DFT results

| Crystal | Space group | Case | experimental value | Method | Volume [A^3/atom] |
|---|---|---|---|---|---|
| YNaAs2O7 | C2 | - | - | DFT (PBEsol) | 14.4 |
| SnInAgSe4 | I-4 | - | - | DFT (PBEsol) | 27.2 |
| Ga2InPSb2 | Cm | - | - | DFT (r2SCAN) | 27.6 |
| Cd4K2Cs2AsP3 | Cm | 2 GPa | - | CAM-B3LYP | 29.4 |
| TiAgNaRb2Se4 | C222 | 4 GPa | - | DFT (PBEsol) | 26.2 |
| Al2ScN3 | Imm2 | - | - | DFT (PBEsol) | 11.6 |
| RbNaZn2Sb2 | P-3m1 | - | - | PET-OMat-S (machine-learned potential) | 30.7 |
| niobium disulfide | P63/mmc | - | - | DFT (LDA) | 17.5 |
| CF5NS2 | P-1 | - | volume = 15.72 Å³/atom (diffraction) | r2SCAN+D3(BJ) | 14.9 |
| Cd3MgS3Te | P3m1 | - | - | HISS | 26.6 |
| LiNO2 | Imm2 | - | - | PBEsol+D3(BJ) | 9.8 |
| kesterite CZTS | - | uniaxial strain ε = +2% along [001] | unstrained Cu2ZnSnS4 (I-4): volume = 20.02 Å³/atom (293 K, diffraction) | hybrid DFT (HSE06) | 20.3 |